GaBeAsTe (space group P1) (gap: HSE06, wavelength: 589, thickness: 500) was studied in r2SCAN with independent particles and HSE06's gap, at long wavelengths, where its index of refraction n(λ → ∞) at the independent-particle level equals 2.95 and its static birefringence Δn (IPA) equals 0.038.
CuAsO<sub>4</sub> (space group C2/c) was studied in r2SCAN, where its crystal density equals 4.73 g/cm3 and its atomisation energy per atom equals 3.95 eV/atom.
GaPd<sub>2</sub> (space group P-62m) was studied in PBE, where its modulus of rigidity (G) equals 31 GPa and its Young's modulus (Y) equals 86 GPa.
Within r2SCAN, Bi<sub>3</sub>Ca (space group I4/mmm) is found to have an enthalpy of formation of -0.34 eV/atom.
Within PBE, KFeS<sub>2</sub> (potassium iron disulfide) (space group I-4m2) is found to have an enthalpy of formation of -0.75 eV/atom.
Within PBE, AuFe<sub>3</sub>N (space group Pm-3m) is found to have an enthalpy of formation of -0.07 eV/atom.
Within r2SCAN, GaPt<sub>3</sub> (space group P4/mmm) is found to have a net spin moment of 0.00 μB per atom.
Within r2SCAN, Ni<sub>2</sub>LaSi<sub>2</sub> (space group I4/mmm) is found to have a modulus of rigidity (G) of 64.1 GPa and a Young's modulus (Y) of 164 GPa.
Ga<sub>3</sub>Ir<sub>3</sub>MoTi<sub>2</sub> (space group P6<sub>3</sub>/mcm) was studied in PBE, where its enthalpy of formation equals -0.53 eV/atom.
KMnO2 (space group C2/m) (bands: r2scan, kelvin: 600) was studied in r2SCAN+DMFT on the frontier bands at 600 K, paramagnetic, where its PM-phase bandgap E<sub>g</sub> with the frontier bands treated in DMFT equals 5.6 eV, its persistent local magnetic moment along one axis in the paramagnetic state (frontier-band DMFT) equals 4 μB and its instantaneous local magnetic moment along one axis from DMFT on the frontier bands equals 3.99 μB.
Within r2SCAN, α-gadolinium(III) sulfide is found to have a modulus of rigidity (G) of 43 GPa and a Young's modulus (Y) of 110 GPa.
Within r2SCAN, ZnIr<sub>2</sub>Mn (space group Fm-3m) is found to have a net spin moment of 0.00 μB per atom.
BiO<sub>2</sub> (bismuth tetroxide) (space group C2/c) was studied in r2SCAN+D3, where its crystal density equals 9.51 g/cm3 and its decomposition energy (negative if stable) equals -9 meV/atom.
Mn<sub>8</sub>LiGe<sub>3</sub> (space group Imm2) was studied in r2SCAN, where its enthalpy of formation equals -0.16 eV/atom.
Experiment gives ScAlO3 (Pnma) a bulk modulus of 218 GPa (GdFeO3-type perovskite, isothermal, from high-pressure compression). ScAlO3 perovskite (space group Pnma) was studied in r2SCAN, where its bulk modulus B<sub>0</sub> equals 229 GPa.
Within HSE06, KCsGeI<sub>6</sub> (space group I-4) is found to have a calculated energy band gap of 0.68 eV.
Within HSEsol, TiCs<sub>2</sub>Se<sub>3</sub> (space group Cmcm) is found to have a net spin moment of 0.00 μB per atom.
Within r2SCAN+U, CrBO3 (space group R-3c) is found to have a bulk modulus B<sub>0</sub> of 214 GPa.
Lu<sub>2</sub>O<sub>2</sub>Se (lutetium oxyselenide) (space group P-3m1) was studied in vdW-DF-cx, where its atomic volume equals 16.0 Å^3/atom.
CoNi14In7 (space group C2/m) was studied in r2SCAN, where its enthalpy of formation equals -0.10 eV/atom.
FeCl<sub>2</sub> (iron(II) chloride) (space group Pnnm) was studied in a study of an altermagnet's splitting in HSE06 (with r2SCAN+U's k-mesh correction) (remark: from a coarse k-mesh), where its mean AM spin splitting at the HSE06 level equals 0.039 eV.
Within r2SCAN+U, MnCa<sub>3</sub>SrO<sub>5</sub> (space group Cm) (remark: the magnetic order is undecided) is found to have a net spin moment of 0.50 μB per atom.
In experiments on BaNb2O6 (P21/c), the volume is 13.86 Å³/atom (diffraction). Within r2SCAN, BaNb2O6 (space group P63/mcm) is found to have an atomic volume of 15.6 Å^3/atom.
Rb2Nb3Re3Te6 (space group P-6) was studied in r2SCAN, where its atomic volume equals 29.1 Å^3/atom.